PBEsol predicts that Zr2PtGe2 in C2/m has a volume of 18 Å^3/atom. r2SCAN predicts that Ca2BN2F in Pnma has a volume of 14 Å^3/atom. Measurements on it find a volume of 13.91 Å³/atom (diffraction). PET-MAD-S 1.6 (machine-learned potential) predicts that SrMgAu2Ge2 in P-3m1 has a volume of 21 Å^3/atom. PBEsol gives Hf8Mo3WPb4 in I4/mmm a volume of 20 Å^3/atom. PET-OMAD-S+D3(BJ) (machine-learned potential) gives NaLiBe2As2 in P-3m1 a volume of 16 Å^3/atom. rev-vdW-DF2 predicts that Mo2VSe6 in Cm has a volume of 20 Å^3/atom. r2SCAN predicts that Ta3Ir in Pm-3n has a volume of 17 Å^3/atom. r2SCAN predicts that Ta3W2C5 in Immm has a volume of 11 Å^3/atom.